Formula; Symmetry; System; Method; Remark; Result; measured
gamma-CuI; F-43m; -; DFT-PBEsol; -; energy of formation -0.29 eV per atom; formation enthalpy -69.04 kJ/mol, or -0.35776 eV/atom (298 K)
tetragonal TiAu2; I4/mmm; -; DFT-r2SCAN; -; volume 16.9 Å³ per atom; volume 16.74 Å³/atom (diffraction)
MgYSn2; P4/mmm; +1.5% shear strain between [001] and [110]; DFT-r2SCAN; -; calculated band gap 0.00 eV; -
HfSn2GeO8; Cmmm; -; DD-RSH-CAM; -; calculated smallest direct gap 4.875 eV; -
tetragonal TaCuGe; P4/nmm; -; DFT-PBEsol; -; volume 14.4 Å³ per atom; -
HfO2; P42/nmc; +2.4% biaxial strain in the (100) plane, other dimensions held; DFT-PBEsol; -; "lowest optical phonon at the zone centre (negative if imaginary) -83.99 cm⁻¹; mean electronic relative permittivity 5.125; long-wavelength refractive index (mean over directions) 2.264"; unstrained HfO2 (phase not stated): electronic permittivity 4 (from refractive index squared), refractive index 1.95 (infrared)
rhombohedral Cs2KInCl6; R-3; -; vdW-DF3-opt1; -; mean electron mass 0.57 electron masses; -
ZnHgO2; C2/c; -; CHGNet 0.3.0 (machine-learned potential); -; volume 14.1 Å³ per atom; -
tetragonal Rb2KZrOF5; I4mm; -; AM05; -; energy of formation -3.17 eV per atom; -
cubic TaZrWMo; F-43m; -; PET-OMAD-S (machine-learned potential); without LO-TO splitting; top optical phonon 215 cm⁻¹; -
cubic ZrNbF6; Fm-3m; -; DFT-r2SCAN; doubtful; energy of formation -3.19 eV per atom; -
monoclinic Ta4C2Se2TeS; Cm; -; r2SCAN+D3(BJ); -; "density of states within about 0.4 eV of the Fermi level 0.204 states/eV per atom; highest zone-centre vibration of the computed cell 629.8 cm⁻¹; energy of mixing from Ta2CSeTe and Ta2CSeS in the P3m1 structure 0.853 meV/atom"; -